[r2SCAN] ZrTaNb₂N₄ (zirconium tantalum niobium nitride) (space group P3m1, no. 156): cell length a = 3.008 Å, c-axis lattice parameter = 11.16 Å, mass density = 9.756 g/cc, mean NN distance = 2.208 Å
[HSE06] CsKH2I4 (space group I422), at 1.5 GPa: cell length a = 8.053 Å, c-axis lattice parameter = 8.748 Å, mass density = 3.991 g/cc, mean NN distance = 2.349 Å, smallest first-neighbour distance of hydrogen = 1.894 Å, longest H–neighbour distance in the first coordination sphere = 1.894 Å
[r2SCAN] Mg₆Ga₃Si₂Ge (space group C2, no. 5), -2.4% biaxial strain in the (001) plane: cell length a = 8.684 Å, length of lattice vector b = 9.328 Å, c-axis lattice parameter = 5.794 Å, mass density = 3.569 g/cc, mean NN distance = 2.550 Å, smallest first-neighbour distance of magnesium = 2.636 Å
[HSE06] Fr2BaSrF6 (space group Fm-3m), -1% biaxial strain in the (111) plane: cell length a = 9.873 Å, mass density = 5.420 g/cc, mean NN distance = 2.623 Å, smallest first-neighbour distance of francium = 3.466 Å, longest Fr–neighbour distance in the first coordination sphere = 3.531 Å, ε_⊥ (normal to the (111) plane) = 1.173 %
[r2SCAN] Ga2SbBi (space group I-42d): cell length a = 6.242 Å, c-axis lattice parameter = 12.47 Å, mass density = 6.427 g/cc, mean NN distance = 2.684 Å
[r2SCAN] Cu-Au-Sn compound CuAuSn (space group I4/mmm, no. 139): cell length a = 4.120 Å, c-axis lattice parameter = 12.79 Å, mass density = 11.60 g/cc, mean NN distance = 2.685 Å, smallest first-neighbour distance of copper = 2.655 Å, longest Cu–neighbour distance in the first coordination sphere = 2.913 Å
[r2SCAN] Cs₂RbRhCl₆ (cesium rubidium rhodium chloride) (space group Fm3̄m, no. 225): cell length a = 10.84 Å, mass density = 3.480 g/cc, mean NN distance = 2.722 Å, smallest first-neighbour distance of rubidium = 3.068 Å, longest Rb–neighbour distance in the first coordination sphere = 3.068 Å
[r2SCAN+D3(BJ)] Pt3Se4Te2 (space group P3m1), -0.8% uniaxial strain along [11-20]: cell length a = 3.849 Å, c-axis lattice parameter = 15.44 Å, mass density = 9.743 g/cc, mean NN distance = 2.569 Å, smallest first-neighbour distance of selenium = 2.536 Å, longest Se–neighbour distance in the first coordination sphere = 2.569 Å
[r2SCAN] Si3P4 (space group P31c): cell length a = 9.683 Å, c-axis lattice parameter = 7.061 Å, mass density = 2.412 g/cc, mean NN distance = 2.229 Å, average distance from Si to its 4 nearest neighbors = 2.247 Å
[HSE06] ordered Cd₀.₂₅Hg₀.₅Zn₀.₂₅S (space group I4̄2m, no. 121): cell length a = 5.793 Å, c-axis lattice parameter = 11.53 Å, mass density = 6.069 g/cc, mean NN distance = 2.435 Å
[r2SCAN] Sc-Ag-Zn compound Sc₂AgZn (space group P4/mmm, no. 123): cell length a = 3.379 Å, c-axis lattice parameter = 6.717 Å, mass density = 5.699 g/cc, mean NN distance = 2.906 Å
[HSE06+D3] Sc2Br4ICl (space group Cm): cell length a = 6.764 Å, length of lattice vector b = 11.73 Å, c-axis lattice parameter = 7.019 Å, mass density = 3.633 g/cc, mean NN distance = 2.622 Å, angle β between the conventional lattice vectors a and c = 110.1 deg
[r2SCAN] Ti₃MoC₃N (space group R3m, no. 160): cell length a = 3.043 Å, c-axis lattice parameter = 29.92 Å, mass density = 6.013 g/cc, mean NN distance = 2.144 Å
[r2SCAN] HfAlC2 (space group P4/mmm): cell length a = 3.200 Å, c-axis lattice parameter = 4.460 Å, mass density = 8.342 g/cc, mean NN distance = 2.230 Å
[r2SCAN] cristobalite-type BAsO₄, -1.2% biaxial strain in the (110) plane: cell length a = 4.487 Å, c-axis lattice parameter = 6.742 Å, mass density = 3.664 g/cc, mean NN distance = 1.506 Å, smallest first-neighbour distance of oxygen = 1.469 Å, longest O–neighbour distance in the first coordination sphere = 1.469 Å [measured: unstrained BAsO4 (H0_7, I-4): a = 4.468, c = 6.81 Å; unstrained BAsO4 (tetragonal, I-4): density 3.64 g/cm³ (298 K)]
[PBEsol] NaTbO₂ (sodium terbium oxide) (space group I4₁/amd, no. 141), -1% biaxial strain in the (001) plane: cell length a = 4.557 Å, c-axis lattice parameter = 10.40 Å, mass density = 6.576 g/cc, mean NN distance = 2.292 Å, smallest first-neighbour distance of sodium = 2.300 Å, longest Na–neighbour distance in the first coordination sphere = 2.300 Å [measured: unstrained NaTbO2 (α-LiFeO2 type, I41/amd): a = 4.631, c = 10.374 Å]
[r2SCAN] ordered Hf₀.₅Ti₀.₅SiS₄ (space group I4̄m2, no. 119): cell length a = 8.117 Å, c-axis lattice parameter = 7.337 Å, mass density = 3.703 g/cc, mean NN distance = 2.194 Å, smallest first-neighbour distance of titanium = 2.574 Å, longest Ti–neighbour distance in the first coordination sphere = 2.599 Å
[r2SCAN+D3(BJ)] AsS₂ (space group P2₁, no. 4): cell length a = 7.162 Å, length of lattice vector b = 10.02 Å, c-axis lattice parameter = 7.922 Å, mass density = 3.383 g/cc, mean NN distance = 2.179 Å, angle β between the conventional lattice vectors a and c = 106.1 deg [measured: a = 7.916, b = 9.937, c = 7.118 Å (on the paper's own axes)]
[r2SCAN] K₂HgSiSe₄ (space group I4̄2m, no. 121), +2.4% uniaxial strain along [001]: cell length a = 7.995 Å, c-axis lattice parameter = 7.023 Å, mass density = 4.608 g/cc, mean NN distance = 2.620 Å, smallest first-neighbour distance of potassium = 3.335 Å, longest K–neighbour distance in the first coordination sphere = 3.997 Å
[r2SCAN] epsilon-Ag3Sn (space group Pmmn), +2% biaxial strain in the (001) plane: cell length a = 4.917 Å, length of lattice vector b = 6.125 Å, c-axis lattice parameter = 5.087 Å, mass density = 9.588 g/cc, mean NN distance = 2.934 Å, smallest first-neighbour distance of silver = 2.934 Å [measured: Ag3Sn (Pmmn): a = 4.78, b = 5.968, c = 5.184 Å (diffraction, on the paper's own axes); unstrained Ag3Sn (Cu3Ti type (oP8), Pmmn): density 9.93 g/cm³]
[r2SCAN] MgNaAgSnS4 (space group I-4), +2.4% uniaxial strain along [001]: cell length a = 5.918 Å, c-axis lattice parameter = 11.42 Å, mass density = 3.338 g/cc, mean NN distance = 2.475 Å, smallest first-neighbour distance of sulfur = 2.412 Å, longest S–neighbour distance in the first coordination sphere = 2.686 Å
[HSE06] Li₂ScTlS₂Se₂ (space group P1, no. 1): cell length a = 5.878 Å, length of lattice vector b = 5.882 Å, c-axis lattice parameter = 7.119 Å, mass density = 4.029 g/cc, mean NN distance = 2.491 Å, smallest first-neighbour distance of thallium = 2.553 Å
[PBEsol] ZrPd₂Si₂ (zirconium palladium silicide) (space group I4/mmm, no. 139): cell length a = 3.906 Å, c-axis lattice parameter = 10.20 Å, mass density = 7.691 g/cc, mean NN distance = 2.470 Å
[HSE06+D3] O1-NiO₂, -1.6% uniaxial strain along [1-100]: cell length a = 2.731 Å, mass density = 5.005 g/cc, mean NN distance = 1.836 Å, smallest first-neighbour distance of nickel = 1.836 Å, longest Ni–neighbour distance in the first coordination sphere = 1.845 Å, average transverse strain = 0.482 %
[HSE06] ordered Mg₀.₄Zn₀.₆S₀.₂Se₀.₈ (space group Cm, no. 8): cell length a = 21.07 Å, length of lattice vector b = 4.061 Å, c-axis lattice parameter = 5.757 Å, mass density = 4.152 g/cc, mean NN distance = 2.446 Å, angle β between the conventional lattice vectors a and c = 105.8 deg
[PBEsol] La₂Zn₂GeIn (space group Amm2, no. 38): cell length a = 7.830 Å, length of lattice vector b = 4.558 Å, c-axis lattice parameter = 7.901 Å, mass density = 7.019 g/cc, mean NN distance = 2.841 Å, average distance from In to its 3 nearest neighbors = 2.633 Å
[r2SCAN+D3(BJ)] YHBr₂ (space group P6₃/mmc, no. 194), +2.4% biaxial strain in the (0001) plane: cell length a = 3.908 Å, c-axis lattice parameter = 13.88 Å, mass density = 4.517 g/cc, mean NN distance = 2.597 Å, smallest first-neighbour distance of bromine = 2.937 Å, longest Br–neighbour distance in the first coordination sphere = 2.937 Å
[r2SCAN] ordered SnS₀.₂₅Se₀.₇₅ (space group R3̄m, no. 166), -1.2% uniaxial strain along [1-100]: cell length a = 4.185 Å, c-axis lattice parameter = 41.49 Å, mass density = 5.845 g/cc, mean NN distance = 2.961 Å, smallest first-neighbour distance of tin = 2.909 Å, longest Sn–neighbour distance in the first coordination sphere = 3.003 Å
[r2SCAN+D3(BJ)] Se (space group C2/m), at 3 GPa: cell length a = 10.99 Å, length of lattice vector b = 7.451 Å, c-axis lattice parameter = 5.371 Å, mass density = 5.232 g/cc, mean NN distance = 2.152 Å, smallest first-neighbour distance of selenium = 2.151 Å [measured: Se (phase not stated) at ambient pressure: density 4.79 g/cm³ (one of several solid forms)]
[PBEsol] CoNiTe₂O₂ (space group P4mm, no. 99), -1.2% biaxial strain in the (001) plane: cell length a = 3.650 Å, c-axis lattice parameter = 7.734 Å, mass density = 6.522 g/cc, mean NN distance = 2.077 Å, smallest first-neighbour distance of nickel = 1.894 Å, longest Ni–neighbour distance in the first coordination sphere = 1.894 Å
[r2SCAN+D3(BJ)] ordered NbSi₀.₇₅Ge₀.₂₅Se (space group I4̄2m, no. 121): cell length a = 4.867 Å, c-axis lattice parameter = 18.64 Å, mass density = 6.353 g/cc, mean NN distance = 2.582 Å
[r2SCAN] ordered Sn₀.₄Si₀.₄Ge₀.₂ (space group R3m, no. 160): cell length a = 4.202 Å, c-axis lattice parameter = 51.58 Å, mass density = 4.625 g/cc, mean NN distance = 2.506 Å, smallest first-neighbour distance of germanium = 2.391 Å, longest Ge–neighbour distance in the first coordination sphere = 2.606 Å